Computed values

[HSE06 hybrid DFT] tantalum(V) oxide in P42/mmc, No. 131: calculated band gap = 3.68 eV; vs measured: Ta2O5 (phase not stated): band gap 4.0 eV (n-type)
[r2SCANh] Cd15PbGe8Si8P32 in P2: volume = 21.9 Å³/atom
[r2SCAN meta-GGA] Li2MgHf2N4 in R-3m, No. 166: bulk modulus = 165 GPa
[r2SCAN meta-GGA] Hf3Cu4Sn4 in P-43m, No. 215, (110) slab: surface energy = 1.57 J/m2
[r2SCAN meta-GGA] pseudobrookite-type aluminium titanate, He_{i}: binding energy of one added He atom = -0.60 eV, volume that one added He atom takes up = 1.4 Å³, change of the cell's net moment with one He atom added = 0.00 μB
[r2SCAN+U] SrCa8Cu7F32 in Pmmm (remark: the magnetic order is undecided): largest atomic moment = 0.81 μB, magnetisation = 0.02 T, lead of parallel spins over the best other order = -1 meV per magnetic atom
[r2SCAN meta-GGA] TaCoNi2 in Pmmn: bulk modulus = 231 GPa
[r2SCAN meta-GGA] LiTi16Ta5C14O9 in Cm, No. 8: density = 6.81 g/cm³, energy above competing phases = 65 meV/atom, cohesive energy = 7.17 eV/atom, states at Fermi level = 0.25 per eV per atom
[r2SCAN meta-GGA] BaHfAs2 in R-3m, No. 166: energy of formation = -1.27 eV/atom
[r2SCAN meta-GGA] Ti3WGe4Sb4 in P4mm, No. 99: net moment = 0.00 μB/atom
[r2SCAN meta-GGA] Ni20Al3B6 in Fm-3m, (331) surface, no spin: surface energy = 2.60 J/m2
[r2SCAN meta-GGA] IrTaO4 in I41md, No. 109: density = 10.66 g/cm³, cohesive energy = 6.47 eV/atom
[r2SCAN meta-GGA] monoclinic bismuth trioxide: density = 9.27 g/cm³, energy above competing phases = -44 meV/atom, cohesive energy = 3.90 eV/atom; vs measured: density 9.371 g/cm³ (α (bismite), 298 K, X-ray density), cohesive energy 1735.6 kJ/mol, or 3.5977 eV per atom (298.15 K, enthalpy of atomisation at 298 K)
[r2SCAN+rVV10] Rb4LiSn2VO7 in R3m, No. 160: density = 3.96 g/cm³, energy above competing phases = 56 meV/atom, cohesive energy = 4.47 eV/atom
[HSE06 hybrid DFT] LiTi2N3 in Cmcm: volume = 11.0 Å³/atom
[r2SCAN meta-GGA] Nb2CoAl3 in P4/mmm, No. 123: bulk modulus = 159 GPa
[r2SCAN meta-GGA] Mg5RhPd5Pb in I-4m2, No. 119: energy of formation = -0.60 eV/atom
[r2SCAN meta-GGA] BiPd2Te2 in P63/mmc, (0001) surface: surface energy = 0.14 J/m2
[r2SCAN (on a learned potential's structures, which DFT didn't relax again where its forces were small, with any size correction from that potential's own relaxations)] Ruddlesden–Popper Sr3Ti2O7 in I4/mmm: migration barrier for interstitial Cu along the easiest path = 0.19 eV
[r2SCAN meta-GGA] La3NTe3 in Pnma, No. 62: density = 6.05 g/cm³, energy above competing phases = 32 meV/atom, cohesive energy = 5.21 eV/atom
[r2SCAN meta-GGA] BaCo2B2 in I4/mmm, No. 139: density = 6.16 g/cm³, energy above competing phases = 12 meV/atom, cohesive energy = 5.00 eV/atom, states at Fermi level = 0.34 per eV per atom
[r2SCAN, averaged at 300 K, over all directions] BeSiO3 in Ibam, No. 72: mean hole mass = 2.26 mₑ
[r2SCAN+U] CaPbV2O8 in Cc, No. 9, element: O: energy of a vacancy of O in a face = -0.06 eV
[DFT (PBEsol)] Pt6SnBi in Cmcm, No. 63: bulk modulus = 192 GPa
[r2SCAN meta-GGA] nickel monosulfide in P42/m, No. 84: volume = 14.4 Å³/atom; vs measured: NiS (R3m): volume 14.02 Å³/atom (diffraction)
[r2SCAN meta-GGA] KY2AuO4 in P-3m1, (0001) surface: ionization energy = 1.25 eV
[r2SCAN meta-GGA] ZrTiSi3Se in Cmcm, No. 63: volume = 16.6 Å³/atom
[r2SCAN+rVV10] Pr3P2 in R-3m, No. 166 (remark: 4f moments left out): net moment = 0.00 μB/atom
[r2SCAN+U ΔSCF, scaled to measurement] BaSrCaH4Cl2 in P4/nmm, No. 129: estimated energy of Ce³⁺'s lowest 4f-5d absorption = 1.76 eV
[HSE06 hybrid DFT] neodymium tungstate in C2/c, No. 15: energy of formation = -2.66 eV/atom; vs measured: formation enthalpy -4580.6 kJ/mol, or -2.7926 eV/atom
[r2SCAN+U] NiTi(BO3)2 in R-3, neutral O vacancy: change of the net moment by a vacancy = 0.00 μB
[r2SCAN+rVV10] AuP5O13 in P21, No. 4: density = 3.84 g/cm³, energy above competing phases = 34 meV/atom, cohesive energy = 5.06 eV/atom